Calculated properties

When alpha-Dy is calculated with BEEF-vdW, the volume is 31.8 Å³ per atom. When it is measured, the volume is 31.53 Å³/atom (49 K, diffraction).
We ran rVV10 on Bi2O2Se (space group I4/mmm) and found that its volume is 19.5 Å³ per atom. In experiments on Bi2O2Se (I4/mmm), the volume is 18.49 Å³/atom (diffraction).
We ran AM05 on LiZnP (space group F-43m) and found that its formation energy is -0.53 eV per atom.
When Ti₅Ge₃ (space group P6₃/mcm, #193) is calculated with PBE+D3, the spin moment of Ti is 0.00 μB.
We ran PBEsol on Bi₂I₄O₁₃ (space group P2₁2₁2₁, #19) and found that its lattice constant a is 5.676 Å, its lattice constant b is 12.283 Å and its lattice constant c is 16.837 Å. Experiment gives it a = 5.683, b = 12.394, c = 16.849 Å (163 K, diffraction, on the paper's own axes).
We ran DD-r2SCANH with spin-orbit coupling on LuN (space group Fm-3m) (on the r2SCAN structure) and found that its calculated band gap is 0.74 eV. In experiments on it, the band gap is 1.6 eV (rock-salt).
When Ag (space group Fm-3m, #225) is calculated with BEEF-vdW, the isotropic shear modulus is 23.8 GPa, the isotropic Young's modulus is 64.4 GPa, the isotropic Poisson's ratio is 0.355, the elastic constant C11 is 91.0 GPa, the elastic constant C12 is 65.6 GPa and the elastic constant C13 is 65.6 GPa. In the lab, it shows a shear modulus of 30 GPa (polycrystal, annealed, commercial purity), a Young's modulus of 76 GPa (fcc), a Poisson's ratio of 0.37 (fcc, annealed), a C11 of 122 GPa (fcc) and a C12 of 97.3 GPa.
When chiolite Al₃Na₅F₁₄ is calculated with PBEsol, the lattice constant a is 7.019 Å and the lattice constant c is 10.433 Å. In experiments on it, a = 7, c = 10.39 Å (chiolite, powder, 298 K, X-ray diffraction).
When MoSi2-type CuHf₂ (space group I4/mmm, #139) is calculated with HSE06, the lattice constant a is 3.175 Å and the lattice constant c is 11.306 Å. Experiment gives it a = 3.164, c = 11.153 Å (C11b).
When CdYb₂S₄ thiospinel is calculated with optB86b-vdW, the lattice constant a is 11.101 Å. As measured, it has a = 11.068 Å (spinel).
We ran vdW-DF-cx on Rb4Ge(P2Se6)2 (space group Pca21) and found that its formation energy is -0.54 eV per atom.
When PbAg₇P₃S₁₂ (space group P2₁/c, #14) is calculated with optB88-vdW, the formation energy is -0.24 eV per atom.
When CuBaSF (space group P4/nmm, #129) is calculated with BLYP, the lattice constant a is 4.217 Å and the lattice constant c is 9.274 Å. In the lab, CuBaSF (P4/nmm) shows a = 4.123, c = 9.033 Å.
When trirutile Ta₂ZnO₆ is calculated with HSE06 (remark: of the electrons alone, at long wavelengths), the refractive index is 2.16 and the birefringence is 0.0763.
When Sn₅Ba (space group P6/mmm, #191) is calculated with BLYP, the volume is 33.8 Å³ per atom.
When calcite-type FeBO₃ (space group R-3c, #167) is calculated with r2SCAN, the volume is 8.9 Å³ per atom. As measured, it has a volume of 8.95 Å³/atom (diffraction).
When RbCuZrSe3 (space group Cmcm) is calculated with r2SCAN, the cohesive energy is 4.32 eV per atom.
When stibnite Sb₂S₃ is calculated with r2SCAN+rVV10, the calculated least direct gap is 1.60 eV. Measurements on it find a smallest direct gap of 1.72 eV (single crystal, optical absorption).
We ran LDA on C15 Cr₂Zr and found that its isotropic shear modulus is 52.7 GPa, its isotropic Young's modulus is 146 GPa, its isotropic Poisson's ratio is 0.382, its elastic constant C11 is 272 GPa, its elastic constant C12 is 172 GPa and its elastic constant C13 is 172 GPa.
We ran LAK on α-Fe₂O₃ (space group R-3c, #167) and found that its formation energy is -1.85 eV per atom. When it is measured, the formation enthalpy is -824.2 kJ/mol (α, 298 K).
We ran revTPSS on Ni2In-type GaPtMn and found that its volume is 14.5 Å³ per atom. Experimentally, it has a volume of 15.08 Å³/atom (diffraction).
We ran LAK on skutterudite Os₄CeP₁₂ and found that its isotropic shear modulus is 130 GPa, its isotropic Young's modulus is 313 GPa, its isotropic Poisson's ratio is 0.208, its elastic constant C11 is 348 GPa, its elastic constant C12 is 93.5 GPa and its elastic constant C13 is 93.5 GPa.
When LiInS2 (space group Pna21) is calculated with r2SCAN+rVV10, the cohesive energy is 3.73 eV per atom.
When orthorhombic PdS₂ is calculated with HSE06+D3, the formation energy is -0.38 eV per atom. In the lab, it shows a formation enthalpy of -81 kJ/mol (298 K, thermochemical tables).
When MgCs₂Ge₃Se₈ (space group P2₁2₁2₁, #19) is calculated with rVV10, the formation energy is -0.70 eV per atom.
We ran MACE-MPA-0 (a learned potential that was trained on PBE), at its own relaxed structure and not DFT's on IrHo (space group Pm-3m, #221) and found that its volume is 19.9 Å³ per atom. In experiments on it, the volume is 19.36 Å³/atom (diffraction).
We ran PET-OMat (a learned potential that was trained on PBE), at its own relaxed structure and not DFT's on SnTiRh₂ (space group I4/mmm, #139) and found that its formation energy is -0.72 eV per atom.
When Ba₃P₃O₁₀Cl (space group Pca2₁, #29) is calculated with r2SCAN0, the lattice constant a is 14.212 Å, the lattice constant b is 5.591 Å and the lattice constant c is 14.133 Å. In the lab, it shows a = 14.277, b = 5.597, c = 14.159 Å (293 K, diffraction, on the paper's own axes).
When zinc-blende AlAs (space group F-43m) is calculated with SCAN, the bulk modulus is 76 GPa. Measurements on AlAs (F-43m) find a bulk modulus of 77.2 GPa.
We ran revPBE+D3 on Nb₄Sr₅O₁₅ (space group P-3c1, #165) and found that its lattice constant a is 5.678 Å and its lattice constant c is 22.944 Å. Measurements on Nb4Sr5O15 (P-3c1) find a = 5.666, c = 22.968 Å (293 K, diffraction).
We ran RPBE on V₂FeO₄ (space group Fd-3m, #227) and found that its elastic constant C33 is 205 GPa, its elastic constant C44 is 48.6 GPa and its elastic constant C66 is 48.6 GPa.
We ran LDA on spinel Co₂ZnO₄ and found that its highest phonon at Γ with LO-TO splitting is 720 cm⁻¹.